BEEF-vdW gives breithauptite (NiSb) (P63/mmc) a density of states within about 0.2 eV of the Fermi energy of 0.570 states/eV per atom and a mean carrier speed at the Fermi energy of 6.309 10⁵ m/s.
SG4 gives YScInN3 (P3m1) a stiffness matrix element C33 of 343.1 GPa, a stiffness matrix element C44 of 91.65 GPa, a Voigt-Reuss-Hill Poisson ratio ν_VRH of 0.257, an isotropic aggregate VP of 7.196 km/s, a polycrystalline shear wave velocity of 4.114 km/s and an elastic-constant Debye temperature TD of 584.3 K.
SevenNet-l3i5 (machine-learned potential) predicts that Hf2TiZr6Ag3 (Cmmm) (ε_biax = +3% in the (001) plane, all other strains zero) (remark: without LO-TO splitting) has a highest phonon wavenumber at q = 0 (without LO–TO splitting) of 167 cm⁻¹.
PBEsol predicts that CdSc2O4 (Fd-3m) has a formation energy from the elements of -2.91 eV per atom.
HSE06 gives wurtzite InP (P63mc) (-1.6% uniaxial strain along [11-20]) a strain averaged over the two transverse directions of 0.422 %.
PBEsol gives Ta9Sn2Pb (C2/m) (biaxial ε∥ = -1.2%, (100) plane) (remark: without LO-TO splitting) a highest phonon wavenumber at q = 0 (without LO–TO splitting) of 212 cm⁻¹.
PBEsol predicts that TaMoCoPt (Pmmm) has a density of states within about 0.2 eV of the Fermi energy of 0.616 states/eV per atom, a mean carrier speed at the Fermi energy of 4.888 10⁵ m/s, a polycrystalline shear modulus in the Voigt-Reuss-Hill approximation of 136.0 GPa, a Hill-averaged Young's modulus of 350.1 GPa, a Voigt-Reuss-Hill Poisson ratio ν_VRH of 0.287 and an isotropic aggregate VP of 5.430 km/s.
r2SCAN gives YPd5Sn (P4/mmm) a volume per atom of 18.0 Å³ per atom.
PBEsol gives LuAlTa2O8 (Imm2) a polycrystalline shear modulus in the Voigt-Reuss-Hill approximation of 95.13 GPa, a Hill-averaged Young's modulus of 247.8 GPa, a Voigt-Reuss-Hill Poisson ratio ν_VRH of 0.303, an isotropic aggregate VP of 6.355 km/s and a polycrystalline shear wave velocity of 3.380 km/s.
PBEsol predicts that Ag2Al2Se3Te (C2) (biaxial ε∥ = -1%, (001) plane) has a lowest zone-center optical phonon frequency (negative if imaginary) of 21.90 cm⁻¹.
r2SCAN predicts that TaPtTl (F-43m) has a me* of 0.76 mₑ.
HSE06 gives B5PAsSb3 (R3m) a calculated min. direct gap of 1.708 eV.
r²SCAN+D3(BJ) predicts that CdI2-type SiS2 (uniaxial strain ε = +1% along [11-20]) (remark: without LO-TO splitting) has a highest phonon wavenumber at q = 0 (without LO–TO splitting) of 574 cm⁻¹. As measured, unstrained SiS2 (bulk chain structure of edge-sharing tetrahedra, Ibam) has a highest zone-centre phonon of 630 cm⁻¹ (Raman).
PBEsol gives Rh4NiIrAl6 (I4/mmm) a lowest zone-center optical phonon frequency (negative if imaginary) of 104.1 cm⁻¹.
HSE06 gives CuHf2As3 (P-4m2) a density of states within about 0.2 eV of the Fermi energy of 0.245 states/eV per atom.
TM predicts that ordered LaAs0.5Sb0.5 (P4/mmm) has a formation energy from the elements of -1.41 eV per atom.
PBEsol gives MgAl2Se4 (P-42m) a volume per atom of 24.8 Å³ per atom.
PBEsol+DMFT predicts that FePt (Fddd) has a largest lasting magnetic moment of any d shell in the paramagnetic regime of 2.636 Bohr magnetons and a max. d-shell μ_inst of 2.851 Bohr magnetons.
LDA gives Ti2Ta (Cmcm) a density of states within about 0.2 eV of the Fermi energy of 1.348 states/eV per atom.
AM05 predicts that HfTiMnAu (P4mm) has a formation energy from the elements of -0.37 eV per atom.
PBEsol predicts that SrLaCo2N2 (P-4m2) has a formation energy from the elements of -0.74 eV per atom.
PBEsol predicts that Mg2BeCd3Te6 (P3m1) has a volume per atom of 31.9 Å³ per atom.
SOGGA11 gives MgCd2SSe2 (Cmc21) a me* of 0.22 mₑ.
HSE06 gives Cs2KRbPt2C4 (Cm) (biaxial ε∥ = -1%, (010) plane) an a-axis lattice constant of 14.03 angstrom, a b-axis lattice constant of 5.579 angstrom, a c-axis length of 9.493 angstrom, a ρ of 5.027 g/cm3, a mean distance to the closest neighbouring atom of 2.179 angstrom and a shortest center-to-vertex distance in the Rb coordination polyhedron of 3.277 angstrom.
PBEsol gives MgCdZn2Te4 (R3m) an elastic-constant Debye temperature TD of 189.3 K.
r2SCAN gives NbV2Au3 (P4/mmm) (lattice parameters set to NbV2Rh3 values) a mean distance to the closest neighbouring atom of 2.659 angstrom and an average distance from the Au site to its 12 nearest neighbors of 2.717 angstrom.
SevenNet-0 (machine-learned potential) predicts that K2GaH5 (P4/mmm) has a polycrystalline shear modulus in the Voigt-Reuss-Hill approximation of 12.57 GPa, a Hill-averaged Young's modulus of 30.93 GPa, a stiffness matrix element C11 of 31.44 GPa, a stiffness matrix element C12 of 7.16 GPa, a stiffness matrix element C13 of 11.28 GPa and a stiffness matrix element C33 of 58.93 GPa.
HSE06 predicts that GaAl3N2As2 (P3m1) (lattice parameters set to GaAl3N2P2 values) (remark: without LO-TO splitting) has a highest phonon wavenumber at q = 0 (without LO–TO splitting) of 752 cm⁻¹.
PBE0 predicts that GaAl3AsSb3 (Amm2) (under 1 GPa pressure) has a calculated band gap of 1.21 eV.
LDA (VWN) predicts that HgGaI (P3m1) has a calculated band gap of 0.17 eV.
r2SCAN gives Mg2Cd3Se3S2 (Cm) a volume per atom of 26.3 Å³ per atom.
r2SCAN gives Sr2ZnO3 (Pnma) (biaxial ε∥ = -1%, (100) plane) (remark: without LO-TO splitting) a highest phonon wavenumber at q = 0 (without LO–TO splitting) of 532 cm⁻¹.